{"compound": "ordered Ga0.25Al0.75P0.5Sb0.5", "space_group": "No. 115", "system": "ε_[001] = +1%, uniaxial", "method": "hybrid DFT (HSE06)", "computed minimum direct band gap [eV]": 1.475}
{"compound": "ordered Ga1.5Al1.5BP4", "space_group": "No. 160", "method": "DFT (PBEsol)", "computed minimum direct band gap [eV]": 0.668}
{"compound": "Al2B4N3P3", "space_group": "C222", "system": "+3% uniaxial strain along [100]", "method": "MN12-SX", "computed minimum direct band gap [eV]": 1.471}
{"compound": "r-BN", "space_group": "No. 160", "system": "(0001) plane strained biaxially by +2%", "method": "DD-RSH-CAM", "computed minimum direct band gap [eV]": 7.103, "observed": "BN (hexagonal layered, P63/mmc): smallest direct gap = 6.36 eV (film, 300 K, photocurrent excitation spectroscopy)"}
{"compound": "Al4SiC4", "space_group": "P63mc", "system": "+2.25% uniaxial strain along [11-20]", "method": "LC-ωPBE", "computed minimum direct band gap [eV]": 7.510, "observed": "unstrained Al4SiC4 (hexagonal wurtzite-type Al4SiC4, P63mc): smallest direct gap = 3.2 eV (phase modulated spectroscopic ellipsometry)"}
{"compound": "Ba2O6SnTi", "space_group": "No. 38", "method": "hybrid DFT (HSE06)", "computed minimum direct band gap [eV]": 4.310}
{"compound": "Ge5SSeTe3", "space_group": "Cm", "system": "-2% biaxial strain in the (001) plane", "method": "DFT (PBEsol)", "remark": "doubtful: the gap is so narrow that the bands may be crossed or inverted", "computed minimum direct band gap [eV]": 0.382}
{"compound": "ScNaTe2", "space_group": "R3m", "system": "on the lattice of ScAgTe2", "method": "hybrid DFT (HSE06)", "computed minimum direct band gap [eV]": 2.368}
{"compound": "Ba6ZrTe3Se5", "space_group": "Fmm2", "method": "LDA (VWN)", "computed minimum direct band gap [eV]": 1.431}
{"compound": "Br3K2Rb", "space_group": "No. 164", "system": "with the lattice vectors of RbK2I3", "method": "r2SCANh", "computed minimum direct band gap [eV]": 5.067}
{"compound": "ordered In0.8Al0.2N", "space_group": "No. 160", "system": "ε_[1-100] = -1.5%, uniaxial", "method": "hybrid DFT (HSE06)", "computed minimum direct band gap [eV]": 0.939, "energy difference ΔE with respect to the unstrained lattice [meV atom⁻¹]": 1.775, "uniaxial normal stress (compression negative) [GPa]": -2.586}
{"compound": "RbKLi2Se2", "space_group": "P4mm", "system": "+3% biaxial strain in the (110) plane", "method": "PBEsol+D3(BJ)", "computed minimum direct band gap [eV]": 2.530}
{"compound": "ClSbSr4Te2", "space_group": "No. 139", "system": "(100) plane strained biaxially by +2.4%", "method": "hybrid DFT (HSE06)", "computed minimum direct band gap [eV]": 1.901}
{"compound": "GeIn2O6Zn", "space_group": "No. 164", "system": "with the lattice vectors of ZnGa2GeO6", "method": "HSE06+D3(BJ)", "computed minimum direct band gap [eV]": 1.313}
{"compound": "Ga2S3", "space_group": "Pbcn", "method": "DD-r2SCANH", "computed minimum direct band gap [eV]": 1.910, "observed": "Ga2S3 (Cc): band gap = 2.8 eV"}
{"compound": "F5InK2", "space_group": "No. 123", "method": "r2SCAN+D3(BJ)-ATM", "computed minimum direct band gap [eV]": 5.577}